compound, space group, case, functional, remark, result, experimental value
WGeO4, Pnna, -0.5% biaxial strain in the (010) plane, HSE06@PBE, -, calculated direct band gap 2.275 eV, -
β-SnSe, Cmcm, -, rev-vdW-DF2, without LO-TO splitting, highest optical phonon frequency at Γ 159 cm^-1, -
FeS (iron monosulfide), P63/mmc, -, DFT (PBEsol), -, mean atomic volume 11.8 A^3/atom, volume 14.47 Å³/atom (diffraction)
CuBiSbCl, P3m1, at 0.5 GPa, PBE+D3(BJ), -, change in cell volume -1.778 %, -
Y2PTe2S, P-3m1, -, DFT (r2SCAN), -, E_form -0.96 eV per atom, -
ordered Sc0.6Al0.4N, C2/m, -, DFT (PBEsol), -, mass density 4.253 g/cm³; mean nearest-neighbor separation 2.114 Å; unit cell dimension a 10.09 Å; b 3.048 Å; c-axis lattice parameter 7.494 Å; conventional unit cell angle β 118.7 deg, -
rutile tin(IV) oxide, -, -, GW (G₀W₀@PBE), -, calculated direct band gap 2.075 eV, band gap 3.6 eV (n-type)
PtCu3, Pm-3m, -, PET-OMat-S (machine-learned potential), -, E_form -0.15 eV per atom, "formation enthalpy -43.19 kJ/mol, or -0.1119 eV/atom (powder, direct synthesis calorimetry)"
ordered Cd0.25Hg0.25Zn0.5S, P3m1, -3% biaxial strain in the (0001) plane, DFT (PBE), doubtful, total (electronic + ionic) dielectric constant 12.1, -
Ni2Ag3Cu2Ga, Pmmm, -, DFT (PBE), -, mean atomic volume 14.2 A^3/atom, -
Hf2TiS6, -, "sheet, -0.75% biaxial strain in its plane", DFT (PBE), -, VBM depth below vacuum 6.36 eV, -
SrLaFeTiO6, F-43m, -0.75% uniaxial strain along [111], DFT (PBEsol), -, electronic density of states near the Fermi level (within about 0.2 eV) 0.389 states/eV per atom; spin polarisation in the vicinity of the Fermi level -99.99 %; maximum site-projected spin moment 0.931 μB; E_strained − E_unstrained 0.577 meV atom⁻¹; uniaxial tensile stress (negative in compression) -2.030 GPa, -
Co3Se4 (tricobalt tetraselenide), C2/m, -, PET-OMat-S (machine-learned potential), -, mean atomic volume 16.1 A^3/atom, volume 16.29 Å³/atom (diffraction)
Hf2N2O, I4/mmm, -, HSE06@PBE, -, calculated band gap 3.12 eV, -
ordered MnSe0.5Te0.5, P-6m2, -1% biaxial strain in the (11-20) plane, DFT (PBE), -, net magnetization 0.00 Bohr magnetons per atom, -
MoSnPt2S8, C2/m, -, PET-OMat-S (machine-learned potential), -, arithmetic mean of the Voigt and Reuss shear moduli 23.15 GPa; Hill Young's modulus EH 58.69 GPa; Poisson's ratio (Hill) 0.268; longitudinal acoustic velocity (polycrystalline average) 3.677 km s⁻¹; polycrystalline shear wave velocity 2.071 km s⁻¹; Debye temperature derived from elastic moduli 244.5 K, -
perovskite-type rubidium niobate, Amm2, -2.4% uniaxial strain along [001], DFT (PBEsol), doubtful, mean nearest-neighbor separation 2.083 Å; min. O–1NN distance 1.882 Å, -
SnTeO5, Amm2, -, DFT (PBEsol), -, calculated band gap 0.00 eV, -
Ta3Al5, Pmmm, +4.5% shear strain between [010] and [001], DFT (r2SCAN), -, mean nearest-neighbor separation 2.750 Å; min. Al–1NN distance 2.721 Å; largest Al–ligand distance in the first coordination shell 3.061 Å, -
CoPtPdNi, Pmmm, -, DFT (r2SCAN), doubtful: it includes the strain energy of another functional's geometry, E_form -0.06 eV per atom, -
CuScNF, P3m1, -, DFT (r2SCAN), doubtful, orientationally averaged effective hole mass (harmonic average) 6.004 m_0, -
Mg2ZnO3, P-3m1, -0.8% uniaxial strain along [1-100], DFT (PBE), -, mean atomic volume 9.7 A^3/atom, -
CoPt2NiSi4, Pm, -, DFT (PBEsol), -, mean atomic volume 13.2 A^3/atom, -
TaMoC2, P4/mmm, "+2% uniaxial strain along [110], other dimensions held", PET-MAD-S 1.6 (machine-learned potential), -, E_strained − E_unstrained 7.381 meV atom⁻¹; uniaxial tensile stress (negative in compression) 10.77 GPa, -